Calculated properties

PBE+D3 predicts that trigonal Ca<sub>3</sub>Ga<sub>3</sub>TaSi<sub>2</sub>O<sub>14</sub> (catangasite) (P321) has an electronic permittivity of 3.51.
HSEsol predicts that beta-lithium gallium oxide has an electronic permittivity of 3.00. Experiment gives LiGaO2 (Pna21) an electronic permittivity of 3.02 (along c, by spectroscopic ellipsometry).
r²SCAN predicts that 1T-zirconium(IV) sulfide has an electronic permittivity of 7.53. Experiment gives ZrS2 (P-3m1) an electronic permittivity of 9.23 (CdI2 type, in the basal plane, 298 K, infrared reflectance).
HSEsol predicts that cubic ScF<sub>3</sub> (scandium trifluoride) (Pm-3m) has an electronic permittivity of 2.03.